Computed values

| Formula | Symmetry | Case | experiment | Method | Result |
|---|---|---|---|---|---|
| Hg6Si2O7 | C2/m | +0.5% uniaxial strain along [010] | Hg6Si2O7 (C2/m): a = 11.755, b = 7.678, c = 5.991 Å (single crystal, single-crystal X-ray diffraction, on the paper's own axes); unstrained Hg6Si2O7 (edgarbaileyite, C2/m): density 9.13 g/cm³ (X-ray density) | GGA-PBEsol | lattice constant a 11.78 Å; lattice constant b 7.656 Å; lattice constant c 6.021 Å; density 9.000 g/cm³; mean distance to the nearest neighbour 1.838 Å; shortest distance from Si to its first shell of neighbours 1.624 Å |
| iron nickel boride (Fe3NiB2) | Fmm2, No. 42 | - | - | GGA-PBEsol | lattice constant a 4.179 Å; lattice constant b 7.062 Å; lattice constant c 7.116 Å; density 7.840 g/cm³; mean distance to the nearest neighbour 2.125 Å; shortest distance from Ni to its first shell of neighbours 2.136 Å |
| Ta2NbAsO10 | Amm2, No. 38 | +1.5% biaxial strain parallel to (001) | - | GGA-PBE | lattice constant a 7.128 Å; lattice constant b 7.140 Å; lattice constant c 9.189 Å; density 4.898 g/cm³; mean distance to the nearest neighbour 1.825 Å; shortest distance from O to its first shell of neighbours 1.721 Å |
| ordered InTe0.5S0.5 | Fmmm, No. 69 | - | - | DFT-LDA | lattice constant a 6.812 Å; lattice constant b 11.21 Å; lattice constant c 11.28 Å; density 6.003 g/cm³; mean distance to the nearest neighbour 2.784 Å |